Computed values

AsSbSe2Te, sheet, two layers, turned 180°, Se over As
functional: HSE03
remark: doubtful: the k-points may have missed a band edge, or a crossing of bands
calculated band gap: 0.71 eV

cubic perovskite cesium cadmium bromide (Pm3̄m)
functional: PBEsol+D3(BJ)
remark: doubtful: it includes the strain energy of another functional's geometry
formation enthalpy: -1.49 eV/atom
experiment: CsCdBr3 (P63/mmc): formation enthalpy = -743 kJ/mol (powder, 298.1 K, solution calorimetry)

KNaTaNbO₆ (R3), (1+1) SL
functional: DFT-PBE
elastic stiffness coefficient c11: 231.9 GPa
elastic stiffness coefficient c12: 103.3 GPa
elastic stiffness coefficient c13: 77.65 GPa
elastic stiffness coefficient c33: 226.0 GPa
elastic stiffness coefficient c44: 13.94 GPa
highest zone-center phonon frequency of the computed cell: 897.8 cm⁻¹

AlInGa₂N₂As₂ (Pmm2), (1+1) SL
functional: DFT-PBEsol
avg. distance from Al to its 2 NNs: 2.021 Å

Fe₄MnPtPd₂ (Pmmm), (2+2) SL
functional: DFT-PBE
N(E) within ~0.4 eV of EF: 1.055 states/eV per atom
electron spin polarization in an energy window around EF: -31.61 %
highest spin magnetic moment among all atomic sites: 3.039 μ_B

TaNbCTe (Imm2)
functional: DFT-PBEsol
remark: doubtful: it includes the strain energy of another functional's geometry
formation enthalpy: 0.00 eV/atom

tungsten disulfide (WS₂), two-dimensional crystal, parallel-stacked bilayer, S on top of S
functional: DFT (LDA)
VBM depth below vacuum: 5.81 eV

PtAg₂Au₂ (P2/c), (2+2) SL
functional: DFT-PBE
formation enthalpy: -0.03 eV/atom

LaCeCu₂Sn₂ (P3̄m1), (1+1) SL
functional: SevenNet-0 (machine-learned potential)
average volume per atom: 24.0 Å3/atom

TaNbW2S4Se4 (Pm), 1 + 1 superlattice
functional: r2SCAN+D3(BJ)
average volume per atom: 20.0 Å3/atom

Pt2SeTe, sheet, two layers, turned 180°, Se over Te
functional: PBE+D3(BJ)
remark: doubtful
work function φ: 4.54 eV

GeSb2STe3, sheet, two layers, turned 180°, Te over Te
functional: HSEsol
remark: doubtful: the step to a band edge, which was taken from another method's bands, may not hold here
work function φ: 4.35 eV

VMoN2 (P-6m2)
functional: DFT-PBEsol
N(E) within ~0.4 eV of EF: 0.428 states/eV per atom

SbAsS₂I₂ (P2₁/m), (4+4) SL
functional: GLLB-SC
electron effective mass: 0.36 m₀

Al3PSbAs (Pmm2), 1 + 1 superlattice
functional: DFT (LDA)
electron effective mass: 0.23 m₀

Zn₂PI (P3m1)
functional: hybrid DFT (HSE06)
calculated band gap: 1.68 eV

indium monosulfide (InS), two-dimensional crystal, 2L, θ = 180°, S-over-hollow registry
functional: HSE06@PBE
VBM depth below vacuum: 6.52 eV

Pt₂BiSn (P6̄m2)
functional: PET-OMAD-S (machine-learned potential)
B0: 121 GPa

Mg3Sb2P4 (P-43m)
functional: DFT-PBEsol
average volume per atom: 25.3 Å3/atom

Fe2Co2NiPt (P4mm), 1 + 1 superlattice
functional: DFT (r2SCAN)
net magnetic moment μ: 1.72 μB per atom

Co₂Pd₂Si₃Ge (Pm)
functional: DFT-PBEsol
remark: doubtful: it includes the strain energy of another functional's geometry
formation enthalpy: -0.50 eV/atom

In₂SeS, two-dimensional crystal, 2L, θ = 180°, Se-over-hollow registry
functional: HSE06@PBE
calculated minimum direct band gap: 1.806 eV

Cu₂ScGaO₄ (P3̄m1), (1+1) SL
functional: GW (G0W0 from PBE)
calculated band gap: 2.20 eV

PdPtGe₂ (Pmc2₁), (1+1) SL
functional: MS2
remark: doubtful: it includes the strain energy of another functional's geometry
formation enthalpy: -0.50 eV/atom

Nb2Mo3W3 (R-3m), 1 + 1 superlattice
functional: DFT (LDA)
formation enthalpy: -0.07 eV/atom

LaYCF (P3m1), (3+3) SL
functional: WC
N(E) within ~0.4 eV of EF: 0.352 states/eV per atom

InGaSSe, two-dimensional crystal, bilayer, one layer rotated by 180°, Se directly above S
functional: PBEsol+D3
interlayer binding energy Eb of the two sheets: 0.190 J/m²

Mg2ZnCdHg2Te6 (Pmn21), 2 + 2 superlattice
functional: PET-OMAD-S (machine-learned potential)
B0: 39 GPa

ZnCdSeTe (P3m1), (1+1) SL
functional: DFT-PBE
calculated band gap: 0.79 eV

PbHgSTe (P3m1)
functional: PET-MAD-S 1.6 (machine-learned potential)
formation enthalpy: -0.24 eV/atom

Ag₃Au₃InSn (P3m1), (2+2) SL
functional: DFT-PBEsol
average volume per atom: 18.1 Å3/atom

bismuth(III) sulfide (Bi₂S₃), two-dimensional crystal, double layer, interlayer rotation 180°, S–S eclipsed across the interface
functional: DFT (LDA)
calculated band gap: 0.82 eV